Simulation summary

PET-OMAD-S (machine-learned potential) predicts that In$_2$Ga$_2$N$_3$As in Pm has a bulk modulus of 112 GPa.
DFT-r2SCAN gives SrCa5P3At3 in Cm (at 3 GPa) a static dielectric constant of 10.6.
MS0 gives WMoPtAl$_9$ in P312 a density of states within about 0.4 eV of the Fermi level of 0.351 states/eV per atom.
DFT-PBEsol gives SnHf$_3$CGe$_3$ in P3m1 (remark: doubtful: it relaxed to a cell whose proportions differ from the given one's by over 8%) a lowest optical phonon at the zone centre (negative if imaginary) of -43.91 cm⁻¹.
DFT-PBEsol gives Ca$_2$MgO$_3$ in P-3m1 an electron effective mass of 0.66 m_e.
MACE-MPA-0 (machine-learned potential) predicts that MgIn$_3$O in Pm-3m has a formation energy of -0.35 eV/atom.
HSE03 gives TiNbMoGa in Cmm2 a calculated band gap of 0.00 eV.
HSE06+D3(BJ) gives ZrTiSnTe$_6$ in P3m1 a calculated band gap of 0.00 eV.
HSE12s+SOC predicts that TaPd5 in Cmmm (+1.6% biaxial strain in the (010) plane) has a calculated band gap of 0.00 eV.
vdW-DF2 gives SrSbAs2 in C2/m a formation energy of -0.53 eV/atom.
PET-OMat-S (machine-learned potential) predicts that Hf$_2$PbGeO$_8$ in Cmm2 has a bulk modulus of 180 GPa.
DFT-PBEsol predicts that WRu$_2$Pt in P4/mmm has an elastic Debye temperature of 479.9 K.
DFT-PBEsol predicts that eta-AuSn$_4$ in Ccce (+3% [100] uniaxial strain) has a volume of 25.1 Å³/atom. In the lab, unstrained AuSn4 (Aea2) shows a volume of 24.84 Å³/atom (diffraction).
PET-OMAD-S (machine-learned potential) predicts that CaMg3AsSe2Cl in Immm has a formation energy of -1.30 eV/atom.
DFT-r2SCAN predicts that HfRhCuAl in F-43m has a resistivity at 300 K of 43.7 μΩ cm.
AM05 gives AgCu in P4/mmm a formation energy of 0.10 eV/atom.
r2SCAN+D3(BJ) predicts that K$_2$HgTe$_2$ in I4/mmm has a volume of 44.7 Å³/atom.
DFT-HSE06 predicts that YCuOSe in P4/nmm (at a pressure of 5 GPa) has a calculated band gap of 2.65 eV. Experimentally, YCuOSe (P4/nmm) at ambient pressure has an optical gap of 2.58 eV (polycrystal, bulk sample).
DFT-PBEsol gives zinc(II) selenide (ZnSe) in R3m ((0001) in-plane biaxial strain of +2%, no out-of-plane cell relaxation) an energy relative to the unstrained cell of 8.262 meV/atom and a mean in-plane stress, positive in tension of 2.833 GPa.
SevenNet-0 (machine-learned potential) predicts that NaBaAgPbSe$_4$ in I-4 has a lowest optical phonon at the zone centre (negative if imaginary) of 42.79 cm⁻¹.
DFT-r2SCAN gives AlB2-type niobium diboride in P6/mmm a lattice constant a of 3.101 Å, a lattice constant c of 3.325 Å, a density of 6.866 g/cm³, a mean distance to the nearest neighbour of 2.008 Å and a mean distance from Nb to its 12 nearest neighbours of 2.443 Å. In experiments on it, a = 3.086 Å (hexagonal) and the density is 6.97 g/cm³ (hexagonal).
DFT-r2SCAN predicts that BeCu$_2$BrCl$_3$ in Cm has a calculated band gap of 2.50 eV.
r2SCAN+D3(BJ) gives La$_2$ScSbTe$_6$ in Cm a formation energy of -1.24 eV/atom.
DFT-HSE06 predicts that RuNiZn$_2$ in P4/mmm (with the lattice vectors of FeNiZn$_2$) has a calculated band gap of 0.00 eV.
SevenNet-0 (machine-learned potential) gives YZr$_2$N$_3$ in I4/mmm (-1% isotropic strain within the (001) plane) an energy relative to the unstrained cell of 4.017 meV/atom and a mean in-plane stress, positive in tension of -5.025 GPa.
DFT-PBEsol predicts that In$_6$AlAsSb$_6$ in Imm2 has a calculated band gap of 0.00 eV.
HSE12+SOC gives KCuH$_2$ in I-42d a volume of 13.7 Å³/atom.
HISS predicts that Na2Ga2O2SSe in Pm (+1% biaxial strain in the (001) plane) has a calculated smallest direct gap of 4.109 eV.
DFT-PBEsol predicts that Al$_2$BP$_2$As in P3m1 (-1.5% isotropic strain within the (10-10) plane) (remark: without LO-TO splitting) has a highest zone-center phonon of 713 cm-1.
r2SCAN+D3(BJ) gives PdPt$_2$TeS$_4$Se in P1 a formation energy of -0.41 eV/atom.
DFT-PBEsol gives Pb6SnTe7 in R-3m an elastic constant C33 of 65.60 GPa, an elastic constant C44 of 46.21 GPa, a Poisson's ratio (Hill average) of 0.244, a longitudinal speed of sound in a polycrystal of 3.190 km/s, a transverse speed of sound in a polycrystal of 1.856 km/s and an elastic Debye temperature of 190.9 K.
DFT-r2SCAN predicts that Mg$_4$RhAu in P4/mmm has a lowest optical phonon at the zone centre (negative if imaginary) of 54.12 cm⁻¹.